Calculated properties

With BEEF-vdW, we obtain for Sc₂CAs in P6₃/mmc, #194 an enthalpy of formation of -0.86 eV per atom.

Calculations on Ba2SrCaSb2 in P-4m2 with PBEsol yield an enthalpy of formation of -0.84 eV per atom.

Calculations on MgScPtAu in F4̄3m, #216 with HSE06 yield a C44 of 54.61 GPa, a Hill-averaged Poisson ratio of 0.346, a longitudinal wave speed cL in a polycrystal of 3.946 km s⁻¹, a speed of sound (shear waves, polycrystal) of 1.915 km s⁻¹ and a θD^el of 246.1 K.

With HSE06, we obtain for BaZnGaSn₂ in I4̄m2, #119 an electronic density of states near the Fermi level (within about 0.2 eV) of 0.178 states/eV per atom.

Calculations on ZrNi₂P₂ in I4/mmm, #139 (-0.5% biaxial strain in the (100) plane) with PBEsol+DMFT yield a maximum long-time d-shell magnetic moment in the paramagnetic phase of 0.000 μ_B, a maximum instantaneous local moment of a d shell of 0.951 μ_B and a quasiparticle mass enhancement factor m*/mb of 1.073.

With MS-PBEl, we obtain for ordered Sc₀.₅Ga₀.₅N in P4/nmm, #129 a volume of 10.8 Å^3/atom.

Calculations on Ti2Ru4NiAl3 in P4mm with r2SCAN yield an electrical resistivity at 300 K of 21.2 micro-ohm cm.

Calculations on CsAcSe₂ in P6₃/mmc, #194 (+0.8% biaxial strain in the (11-20) plane) with HSE06 yield a calculated energy gap of 3.30 eV.

With HSE06, we obtain for Nb₄C₃N in Fmm2, #42 a calculated energy gap of 0.00 eV.

With AM05, we obtain for ZrSi₅N₈ in R3̄m, #166 (on the lattice of ZrGe5N8) a calculated min. direct gap of 1.016 eV.

With r2SCAN, we obtain for In4N3Sb in P3m1 (remark: without LO-TO splitting) a maximum zone-center phonon frequency (no LO-TO splitting) of 606 1/cm.

With PBEsol, we obtain for CdMgSSe in R3m (-1.5% biaxial strain in the (0001) plane) (remark: doubtful) a static dielectric constant of 8.5.

With HSE06, we obtain for ordered TiNiGe₀.₅Si₀.₅ in R3m, #160 a lowest zone-centre optic mode frequency (negative when imaginary) of 96.96 1/cm.

With HISS+SOC, we obtain for CuIn4Sb in C2/m a calculated energy gap of 0.00 eV.

Calculations on Al₃BN₄ in P4̄3m, #215 (at 4.5 GPa) with HSE06 yield a calculated energy gap of 4.66 eV.

With r2SCAN+D3(BJ), we obtain for Bi₂Te₃ in Pnma, #62 a density of 7.572 g cm⁻³, an avg. NN distance rNN of 2.976 angstrom, a unit cell dimension a of 13.12 angstrom, a unit-cell parameter b of 4.348 angstrom, a cell parameter along the c axis of 12.31 angstrom and a mean nearest-neighbor distance dNN(Te) of 2.987 angstrom. Experiment gives Bi2Te3 (tellurobismuthite, R-3m) a density of 7.815 g/cm³.

Calculations on Ba3LaO4 in C2/m (-3% biaxial strain in the (001) plane) with HSE06 yield a calculated energy gap of 0.00 eV.

With HSE06, we obtain for CsHO in Cmc2₁, #36 (on the lattice of FrHO) a calculated min. direct gap of 5.119 eV.

With r2SCAN, we obtain for Rb2V2Br5Cl in Amm2 (remark: not the ground state) an average distance between Cl and its 2 nearest neighbours of 2.483 angstrom.

With PET-OMat-S (machine-learned potential), we obtain for Ir₂Cu₂Ag in C2/m, #12 (remark: without LO-TO splitting) a maximum zone-center phonon frequency (no LO-TO splitting) of 213 1/cm.

Calculations on CaAuSi in P6̄m2, #187 with HSE06 yield a calculated energy gap of 0.00 eV.

Calculations on TaTi₃S₄Se₄ in P3m1, #156 with rVV10 yield a volume of 21.2 Å^3/atom.

With HSE06, we obtain for Cd₃Hg₃S₂Se₄ in P3̄m1, #164 a calculated energy gap of 0.00 eV.

Calculations on alpha-GeSe in Pnma, #62 (-0.5% uniaxial strain along [010]) with r2SCAN+rVV10 yield a volume of 23.8 Å^3/atom. Experimentally, unstrained GeSe (Pnma) has a volume of 22.91 Å³/atom (diffraction).